{"formula": "Nb4CN3", "sg": "Cmmm", "case": "+1.5% shear strain between [001] and [100]", "xc": "r2SCAN", "electronic density of states near the Fermi level (within about 0.2 eV) [states/eV per atom]": 0.373, "E_strain [meV/atom]": 1.663, "shear stress σ_s [GPa]": 3.332}
{"formula": "Hg3S2Se", "sg": "P-3m1", "xc": "PBE", "electronic density of states near the Fermi level (within about 0.2 eV) [states/eV per atom]": 0.404}
{"formula": "hexagonal TaWS₄", "sg": "P6̄m2", "case": "+1% isotropic strain within the (0001) plane", "xc": "rev-vdW-DF2", "electronic density of states near the Fermi level (within about 0.2 eV) [states/eV per atom]": 0.399, "E_strain [meV/atom]": 3.270, "average in-plane stress (tensile positive) [GPa]": 2.719}
{"formula": "SnGe9", "sg": "Imm2", "xc": "r2SCAN+D3(BJ)", "remark": "doubtful", "electronic density of states near the Fermi level (within about 0.2 eV) [states/eV per atom]": 0.008}
{"formula": "trigonal CuGaOTe", "sg": "P3m1", "xc": "PBE", "electronic density of states near the Fermi level (within about 0.2 eV) [states/eV per atom]": 0.488, "average band velocity magnitude at E_F [10⁵ m/s]": 4.371}
{"formula": "AgNiPdSn", "sg": "P3m1", "xc": "r2SCAN", "remark": "doubtful", "electronic density of states near the Fermi level (within about 0.2 eV) [states/eV per atom]": 0.553}
{"formula": "tetragonal GdB₂C₂", "sg": "P4/mbm", "xc": "PBE", "electronic density of states near the Fermi level (within about 0.2 eV) [states/eV per atom]": 0.225, "spin polarisation of the electronic states near the Fermi level [%]": -19.74, "maximum site-projected spin moment [μB]": 6.739}
{"formula": "monoclinic SrCu₂N₂", "sg": "P2/m", "case": "+1.5% isotropic strain within the (010) plane", "xc": "PBE", "electronic density of states near the Fermi level (within about 0.2 eV) [states/eV per atom]": 0.704, "E_strain [meV/atom]": 3.041, "average in-plane stress (tensile positive) [GPa]": 2.265}
{"formula": "orthorhombic AuCuSn₂", "sg": "Pmma", "case": "shear strain of +4.5% between the [100] and [001] directions", "xc": "r2SCAN", "electronic density of states near the Fermi level (within about 0.2 eV) [states/eV per atom]": 0.335}
{"formula": "trigonal NbVN₂", "sg": "P3m1", "case": "+2% strain along the [11̄00] axis, no transverse cell relaxation", "xc": "PBE", "remark": "doubtful: the average over energy may be far from the value at the Fermi level itself, and can even change the other way", "electronic density of states near the Fermi level (within about 0.2 eV) [states/eV per atom]": 0.594}
{"formula": "monoclinic ZrSnS₂Se₂", "sg": "P2/m", "case": "(100) biaxial strain, ε_∥ = +3%, ε_⊥ = 0", "xc": "optB88-vdW", "remark": "doubtful: the average over energy may be far from the value at the Fermi level itself, and can even change the other way", "electronic density of states near the Fermi level (within about 0.2 eV) [states/eV per atom]": 0.227}
{"formula": "monoclinic Zn₂PbSn", "sg": "Pm", "case": "+1% isotropic strain within the (001) plane", "xc": "LAK", "electronic density of states near the Fermi level (within about 0.2 eV) [states/eV per atom]": 0.364, "average band velocity magnitude at E_F [10⁵ m/s]": 11.75}
{"formula": "tetragonal Li₂MgSb", "sg": "P4/mmm", "case": "same cell size and shape as Li₂MgBi", "xc": "PBE+D3(BJ)", "electronic density of states near the Fermi level (within about 0.2 eV) [states/eV per atom]": 0.224, "average band velocity magnitude at E_F [10⁵ m/s]": 8.040}
{"formula": "trigonal SnGe₂Si₅", "sg": "P3m1", "case": "+0.8% isotropic strain within the (0001) plane", "xc": "GFN1-xTB (tight binding)", "electronic density of states near the Fermi level (within about 0.2 eV) [states/eV per atom]": 0.088, "E_strain [meV/atom]": 1.342, "average in-plane stress (tensile positive) [GPa]": 1.173}
{"formula": "monoclinic Pt₃PdSi₄", "sg": "Pm", "case": "+2% strain along the [100] axis, no transverse cell relaxation", "xc": "PBE", "electronic density of states near the Fermi level (within about 0.2 eV) [states/eV per atom]": 0.255, "E_strain [meV/atom]": 4.671, "uniaxial stress (+ tensile, − compressive) [GPa]": 4.826}
{"formula": "CdI2-type FeBr₂", "sg": "P3̄m1", "case": "-0.5% strain applied along the [112̄0] axis", "experimental value": "unstrained FeBr2 (CdI2-type, P-3m1): ordered moment = 4.4 μB (for Fe)", "xc": "rev-vdW-DF2", "electronic density of states near the Fermi level (within about 0.2 eV) [states/eV per atom]": 0.934, "average band velocity magnitude at E_F [10⁵ m/s]": 1.238, "spin polarisation of the electronic states near the Fermi level [%]": -100, "maximum site-projected spin moment [μB]": 3.450, "E_strain [meV/atom]": 0.110, "uniaxial stress (+ tensile, − compressive) [GPa]": -0.293}
{"formula": "tetragonal Sr₂MoCrO₆", "sg": "P4/mmm", "case": "(001) biaxial strain, ε_∥ = +2%, ε_⊥ = 0", "xc": "LDA", "remark": "not the ground state", "electronic density of states near the Fermi level (within about 0.2 eV) [states/eV per atom]": 0.386, "spin polarisation of the electronic states near the Fermi level [%]": 28.20, "maximum site-projected spin moment [μB]": 2.135, "average in-plane stress (tensile positive) [GPa]": 8.639}
{"formula": "hexagonal Cu₅Pt₃", "sg": "P6̄m2", "xc": "r2SCAN", "remark": "doubtful", "electronic density of states near the Fermi level (within about 0.2 eV) [states/eV per atom]": 0.349}
{"formula": "tetragonal CaTi₃O₆", "sg": "P4/mmm", "xc": "vdW-DF-cx", "electronic density of states near the Fermi level (within about 0.2 eV) [states/eV per atom]": 0.383, "spin polarisation of the electronic states near the Fermi level [%]": 72.85, "maximum site-projected spin moment [μB]": 1.624}
{"formula": "SrAl2SnO6", "sg": "P4/mmm", "xc": "TPSS", "electronic density of states near the Fermi level (within about 0.2 eV) [states/eV per atom]": 0.210}
{"formula": "body-centered tetragonal In", "case": "3 GPa", "xc": "r2SCAN", "remark": "doubtful", "electronic density of states near the Fermi level (within about 0.2 eV) [states/eV per atom]": 0.412, "average band velocity magnitude at E_F [10⁵ m/s]": 16.05}
{"formula": "rock-salt TiN", "sg": "Fm-3m", "xc": "revPBE", "electronic density of states near the Fermi level (within about 0.2 eV) [states/eV per atom]": 0.407, "average band velocity magnitude at E_F [10⁵ m/s]": 7.267}
{"formula": "trigonal CoPt₂Ni₂Si₄", "sg": "P3m1", "xc": "r2SCAN", "electronic density of states near the Fermi level (within about 0.2 eV) [states/eV per atom]": 0.455}
{"formula": "hexagonal Ni₄AlAs₃", "sg": "P6̄m2", "case": "-1.5% strain along the [0001] axis, no transverse cell relaxation", "xc": "PBEsol", "electronic density of states near the Fermi level (within about 0.2 eV) [states/eV per atom]": 0.530, "E_strain [meV/atom]": 2.423, "uniaxial stress (+ tensile, − compressive) [GPa]": -3.805}
{"formula": "hexagonal MnPtGa", "sg": "P6₃/mmc", "case": "-2.4% isotropic strain within the (0001) plane", "xc": "optB86b-vdW", "electronic density of states near the Fermi level (within about 0.2 eV) [states/eV per atom]": 0.636, "spin polarisation of the electronic states near the Fermi level [%]": -35.19, "maximum site-projected spin moment [μB]": 3.283, "E_strain [meV/atom]": 20.83, "average in-plane stress (tensile positive) [GPa]": -9.733}
{"formula": "orthorhombic ZnB₄Sn", "sg": "Pmmm", "case": "4 GPa", "xc": "r2SCAN", "electronic density of states near the Fermi level (within about 0.2 eV) [states/eV per atom]": 0.183}
{"formula": "tetragonal Hf₃TiCN₃", "sg": "P4mm", "case": "-2% isotropic strain within the (110) plane", "xc": "rev-vdW-DF2", "electronic density of states near the Fermi level (within about 0.2 eV) [states/eV per atom]": 0.300}
{"formula": "trigonal SbTaAs₂I₂", "sg": "P3m1", "case": "4 GPa", "xc": "PBE+D3(BJ)", "electronic density of states near the Fermi level (within about 0.2 eV) [states/eV per atom]": 0.728}
{"formula": "orthorhombic TiV", "sg": "Pmmn", "case": "same cell size and shape as TiTa", "xc": "PBEsol", "electronic density of states near the Fermi level (within about 0.2 eV) [states/eV per atom]": 1.607}
{"formula": "hexagonal CaCu₅", "sg": "P6/mmm", "case": "-0.5% isotropic strain within the (112̄0) plane", "xc": "PBE", "electronic density of states near the Fermi level (within about 0.2 eV) [states/eV per atom]": 0.428}
{"formula": "orthorhombic Fe₂RuPd₂Ni₃", "sg": "Pmm2", "case": "+0.75% isotropic strain within the (010) plane", "xc": "PBE", "electronic density of states near the Fermi level (within about 0.2 eV) [states/eV per atom]": 1.077, "spin polarisation of the electronic states near the Fermi level [%]": -13.65, "maximum site-projected spin moment [μB]": 3.063, "E_strain [meV/atom]": 0.963, "average in-plane stress (tensile positive) [GPa]": 1.827}
{"formula": "orthorhombic Ti₂WMoSi₄", "sg": "Pmm2", "case": "+1.5% isotropic strain within the (001) plane", "xc": "PBEsol", "electronic density of states near the Fermi level (within about 0.2 eV) [states/eV per atom]": 0.421, "E_strain [meV/atom]": 6.316, "average in-plane stress (tensile positive) [GPa]": 4.829}